Q: What does DFT (r2SCAN) give for Li2MnS2 (Ibam)?
A: The V/N is 17.4 Å3/atom.

Task: estimate the DFT-PBE result for Sc5B4N3 (P-3m1).
Answer: V/N 10.8 Å3/atom

Task: estimate the DFT (r2SCAN) result for KNbSe3 (P21).
Answer: V/N 28.4 Å3/atom

Task: estimate the hybrid DFT (HSE06) result for Li4BeO2(O2) (Cmcm).
Answer: V/N 8.2 Å3/atom

Task: estimate the DFT-PBE result for Rb2LiBaCl5 (I4/mcm).
Answer: V/N 28.6 Å3/atom

Task: estimate the DFT-PBE result for TbNiPtGe (Pna21).
Answer: V/N 17.6 Å3/atom

Task: estimate the hybrid DFT (HSE06) result for KAlSiS4 (I-4).
Answer: V/N 26.4 Å3/atom

Q: What does DFT (r2SCAN) give for MgMn2NiP2 (P-4m2)?
A: The V/N is 15.2 Å3/atom.

Task: estimate the DFT (r2SCAN) result for Ni2VSe4 (Cm).
Answer: V/N 17.9 Å3/atom

Q: What does r2SCAN+rVV10 give for Cs2AuBr (P4/mmm)?
A: The V/N is 37.9 Å3/atom.

Task: estimate the DFT (r2SCAN) result for LiCuPt6O8 (Pmm2) (no spin).
Answer: V/N 11.5 Å3/atom

Task: estimate the DFT (r2SCAN) result for KAuBr2 (Pa-3).
Answer: V/N 33.7 Å3/atom

Task: estimate the DFT (r2SCAN) result for TiVNi6 (P63/mmc).
Answer: V/N 11.2 Å3/atom

Q: What does DFT-PBE give for SrCuSb2 (P4/nmm)?
A: The V/N is 26.7 Å3/atom.

When KNbSe2 (P63/mmc) is measured, the volume is 22.34 Å³/atom (diffraction).
Q: What does r2SCAN+rVV10 give for KNbSe2 (P63/mmc)?
A: The V/N is 22.6 Å3/atom.

Task: estimate the DFT (r2SCAN) result for Mn2Fe6C (Fm-3m).
Answer: V/N 11.0 Å3/atom

Q: What does r2SCAN+rVV10 give for HgReCl6 (R-3)?
A: The V/N is 23.4 Å3/atom.

Q: What does DFT (r2SCAN) give for Li2CuHfO4 (I-4m2)?
A: The V/N is 9.7 Å3/atom.

Task: estimate the DFT-PBE result for Hf2PdSi (Amm2).
Answer: V/N 18.4 Å3/atom

Task: estimate the r2SCAN+rVV10 result for TlAlI4 (I-4).
Answer: V/N 41.0 Å3/atom

Task: estimate the r2SCAN+U+rVV10 result for ScCrF5 (P21/m).
Answer: V/N 14.6 Å3/atom

Task: estimate the DFT (r2SCAN) result for NaSc2Ti2O4 (P-3m1).
Answer: V/N 11.8 Å3/atom

Task: estimate the DFT (r2SCAN) result for Y4MgSe3S4 (Cm).
Answer: V/N 26.2 Å3/atom

Task: estimate the rev-vdW-DF2 result for CaBi2Te2S2 (R-3m).
Answer: V/N 29.4 Å3/atom

Q: What does DFT (r2SCAN) give for Tb2Au3Tl11 (P4/mmm)?
A: The V/N is 27.3 Å3/atom.

Experiment gives KNbO3 (Amm2) a volume of 12.94 Å³/atom (diffraction).
Task: estimate the r2SCANh result for KNbO3 (potassium niobate) (Amm2).
Answer: V/N 12.9 Å3/atom

In experiments on AgAuF4 (I4/mcm), the volume is 15.12 Å³/atom (diffraction).
Task: estimate the r2SCAN+rVV10 result for AgAuF4 (silver tetrafluoroaurate) (I4/mcm).
Answer: V/N 14.3 Å3/atom

Task: estimate the r2SCAN+rVV10 result for BiCoO3 (R-3).
Answer: V/N 13.8 Å3/atom

Q: What does DFT (r2SCAN) give for NaCuS (Cmcm)?
A: The V/N is 19.4 Å3/atom.

Q: What does r2SCAN+U give for LiCoNbO4 (P4122)?
A: The V/N is 11.3 Å3/atom.

Q: What does DFT (r2SCAN) give for K2Be5H12 (P1)?
A: The V/N is 10.3 Å3/atom.

Q: What does PBE0 give for MgAgAs-type TiPtGe?
A: The V/N is 17.4 Å3/atom.